PBE0 gives InBr (Cmcm) a unit-cell edge length a of 4.591 Å, a b-axis length of 12.651 Å and a lattice constant c of 4.666 Å. As measured, InBr (Cmcm) has a = 4.46, b = 12.39, c = 4.73 Å (diffraction, on the paper's own axes).
DFT-r2SCAN predicts that elpasolite BiAgCs₂Br₆ (remark: without LO-TO splitting) has a highest Γ-point phonon frequency of 174 1/cm. As measured, BiAgCs2Br6 (Fm-3m) has a highest zone-centre phonon of 177 cm⁻¹ (by Raman spectroscopy, on a single crystal).
r2SCANh gives Cu₂BaGeS₄ (P3₁21) a calculated energy gap of 2.3 eV. Experimentally, Cu2BaGeS4 (P3121) has a band gap of 2.47 eV (powder).
r2SCAN0 gives Cd₄P₂I₃ (Pbca) (geometry optimized at the r²SCAN+rVV10 level) a calculated energy gap of 3.3 eV.
HSE06+D3 gives NbN (Fm3̄m) an isotropic shear modulus of 171 GPa, an E (polycrystalline average) of 444 GPa, an effective isotropic Poisson ratio of 0.301, an elastic constant C11 of 862 GPa, an elastic constant C12 of 127 GPa and an elastic constant C13 of 127 GPa. Measurements on it find a shear modulus of 165 GPa (Voigt average of elastic constants measured by neutron scattering), a Young's modulus of 400 GPa (sound velocity), a Poisson's ratio of 0.26 (sound velocity), a C11 of 608 GPa (295 K, neutron scattering) and a C12 of 134 GPa (295 K, neutron scattering).
DFT-PBE gives KBO₂ (R3̄c) a unit-cell edge length a of 12.861 Å and a lattice constant c of 7.537 Å. In experiments on it, a = 12.79, c = 7.33 Å.
optB88-vdW gives calcite-type ZnCO₃ a ΔH_f of -1.6 eV/atom. As measured, it has a formation enthalpy of -812.78 kJ/mol (smithsonite, 298 K).
LAK gives alpha-Co₂SiO₄ a calculated smallest valence-to-conduction band separation at the same k-point of 1.63 eV.
OFR2 predicts that ZrPd (Cmcm) has a unit-cell edge length a of 3.360 Å, a b-axis length of 10.333 Å and a lattice constant c of 4.314 Å.
DFT (LDA) gives BaTm2ZnO5 (Pnma) a static dielectric constant ε_0 of 18. In experiments on BaTm2ZnO5 (Pnma), the static permittivity is 16.1 (at 9.9 GHz).
r2SCAN-L predicts that BiSeI (Pnma) has a cell volume per atom of 35 Å³ per atom. In experiments on BiSeI (Pnma), the volume is 32.34 Å³/atom (293 K, diffraction).
r2SCAN+D4 gives EuIn2As2 (P63/mmc) a cell volume per atom of 28 Å³ per atom. Experiment gives EuIn2As2 (P63/mmc) a volume of 27.42 Å³/atom (90 K, diffraction).
HSEsol predicts that B₆O (R3̄m) has a calculated smallest valence-to-conduction band separation at the same k-point of 2.83 eV.
vdW-DF2 predicts that alpha-CuSCN has a ΔH_f of 0.1 eV/atom.
PBE+D3 gives In₃Gd (Pm3̄m) a ΔH_f of -0.5 eV/atom.
vdW-DF2 gives m-ZrO₂ a bulk modulus B_0 of 179 GPa. As measured, it has a bulk modulus of 159 GPa (powder, 298 K, synchrotron X-ray diffraction under hydrostatic pressure).
optB88-vdW predicts that K₂HgC₄N₄ (Fd3̄m) has a unit-cell edge length a of 12.765 Å. Experiment gives it a = 12.79 Å (H1_1 (spinel type), diffraction).
r2SCAN+D3 gives Heusler GaNbNi₂ a cell volume per atom of 13 Å³ per atom.
DFT-PBE predicts that pyrochlore Ti₂Y₂O₇ (Fd3̄m) has a calculated energy gap of 2.8 eV.
B3LYP predicts that AuSe (C2/m) (remark: it relaxed far from the starting structure) has a ΔH_f of -0.2 eV/atom. As measured, it has a formation enthalpy of -7.9 kJ/mol, or -0.0409 eV/atom (monoclinic, 298 K).
HSE06+D3 predicts that antifluorite Na₂S (Fm3̄m) has a calculated energy gap of 3.8 eV.
vdW-DF3-opt2 predicts that YBCO (Ba2YCu3O7) has a ΔH_f of -2.0 eV/atom. As measured, it has a formation enthalpy of -2660 kJ/mol (solution calorimetry).
vdW-DF2 predicts that WOCl₄ (I4) has a ΔH_f of -1.5 eV/atom. Experimentally, it has a formation enthalpy of -671.1 kJ/mol (tetragonal, 298 K).
PBE0 predicts that tetragonal BiOCl (P4/nmm) (geometry optimized at the r²SCAN+rVV10 level) has a calculated energy gap of 4.3 eV. When it is measured, the band gap is 3.4 eV (optical gap).
rVV10 predicts that ThSi (Pnma) has a ΔH_f of -0.6 eV/atom. In the lab, ThSi (Pnma) shows a formation enthalpy of -126 kJ/mol (298 K).
vdW-DF3-opt2 predicts that trippkeite (CuAs₂O₄) has a net magnetization of 0.1 μB/atom. In the lab, it shows a net moment of 0.15 μB/atom (at 1.85 K, by SQUID magnetometry, on randomly oriented crystals).
B3LYP gives Cs₃Sb₂I₉ (P3̄m1) a calculated smallest valence-to-conduction band separation at the same k-point of 2.67 eV.
r2SCAN+D3 gives In₄Se₃ (Pnnm) a ΔH_f of -0.6 eV/atom.
revPBE+D3 predicts that VNaSi₂O₆ (C2/c) (remark: in its own antiferromagnetic order) has a net magnetization of 0.0 μB/atom.
DD-RSH-CAM with spin-orbit coupling gives chalcopyrite GaLiTe₂ (geometry optimized at the r²SCAN+rVV10 level) a calculated energy gap of 2.6 eV. Experimentally, GaLiTe2 (I-42d) has a band gap of 2.31 eV (chalcopyrite).
AM05 gives Sn₃ZnCs₂Se₈ (P2₁2₁2₁) (remark: it relaxed far from the starting structure) a unit-cell edge length a of 7.829 Å, a b-axis length of 13.735 Å and a lattice constant c of 18.664 Å. In experiments on Sn3ZnCs2Se8 (P212121), a = 7.815, b = 12.653, c = 18.375 Å (293 K, diffraction, on the paper's own axes).
LAK predicts that orthorhombic IrSi (remark: in its own antiferromagnetic order) has a net magnetization of 0.0 μB/atom.